First-principles data

According to revPBE, MoTiN2 [P4/mmm] has a DOS near EF (about ±0.2 eV) of 0.582 states/eV per atom and an average vF of 5.479 10⁵ m/s.

At the DFT-PBEsol level, wurtzite InN shows a mean atomic volume of 15.4 Å^3/atom. In the lab, InN (P63mc) shows a volume of 15.39 Å³/atom (diffraction).

According to DFT-PBE, AgCo3Nb2 [R-3m, #166] has a DOS near EF (about ±0.2 eV) of 1.523 states/eV per atom, a spin polarization around the Fermi energy of -17.96 % and a largest on-site spin moment of 1.359 μ_B.

According to PET-OMAD-S (machine-learned potential), Pt2In [Fd-3m, #227] has a longitudinal acoustic velocity (polycrystalline average) of 3.650 km/s, a transverse acoustic velocity vT in polycrystalline form of 1.490 km/s and an elastic-constant Debye temperature TD of 193.0 K.

At the DFT-PBE level, ScInCu2O4 [P-3m1, #164] (+0.75% equibiaxial strain in (11-20)) (remark: doubtful) shows a harmonic average of the effective mass of holes over crystal directions of 2.626 m_e.

At the PET-OMAD-S (machine-learned potential) level, tetragonal ZrO2 (uniaxially strained by +1.6% along [100]) shows a mean atomic volume of 11.1 Å^3/atom. Experimentally, unstrained ZrO2 (P42/nmc) has a volume of 11.16 Å³/atom (diffraction).

At the WC level, Na3YBr6 [Fm-3m] (at 6 GPa) shows a calculated energy gap of 3.15 eV.

At the revPBE+D3(BJ) level, PbLi2 [Fm-3m, #225] shows an average vF of 7.033 10⁵ m/s.

According to optB88-vdW, ordered Ta0.2Nb0.8N [P-6m2, #187] (remark: doubtful: it includes the strain energy of another functional's geometry) has an E_f of -1.54 eV atom⁻¹.

According to DFT-PBE, TiVO4 [Pmn21] has a mean atomic volume of 11.5 Å^3/atom.

At the MACE-MPA-0 (machine-learned potential) level, Ga9Co2K [P6/mmm, #191] shows an incompressibility of 58 GPa.

According to AM05, CoNiCu [C2] (-3% biaxial strain in the (010) plane) has a mean atomic volume of 10.2 Å^3/atom.